Computed values

At the r2SCAN+rVV10 level, Ca4C3S in R3m shows a V/N of 21.3 Å^3/atom.
According to r2SCAN meta-GGA, Co4Ni7Cu in P-3m1 has a V/N of 10.6 Å^3/atom.
At the r2SCAN meta-GGA level, HfCuZn in P-62m shows a V/N of 15.6 Å^3/atom.
According to r2SCAN+U, BaAg2PuCl8 in P-1 has a V/N of 29.9 Å^3/atom.
At the r2SCAN meta-GGA level, Ca2CuZn5 in Cmcm shows a V/N of 19.1 Å^3/atom.
According to r2SCAN+rVV10, BaRh2F12 in P-1 has a V/N of 13.3 Å^3/atom.
At the r2SCAN meta-GGA level, Hf5AlPb2 in I4/mcm shows a V/N of 21.5 Å^3/atom.
According to r2SCAN meta-GGA, SrPdAs2 in Cmcm has a V/N of 22.1 Å^3/atom.
Experimentally, C14H10N2 (P21/c) has a volume of 9.51 Å³/atom (296 K, diffraction). At the r2SCAN+rVV10 level, C14H10N2 in P2_1/c shows a V/N of 8.9 Å^3/atom.
At the r2SCAN meta-GGA level, Sc2ZrN3 in P-3m1 shows a V/N of 11.6 Å^3/atom.
According to r2SCAN meta-GGA, GdZn3N3 in P6_3/mmc has a V/N of 12.5 Å^3/atom.
At the r2SCAN+rVV10 level, Sm2TbIn3Te6 in C2/m shows a V/N of 33.8 Å^3/atom.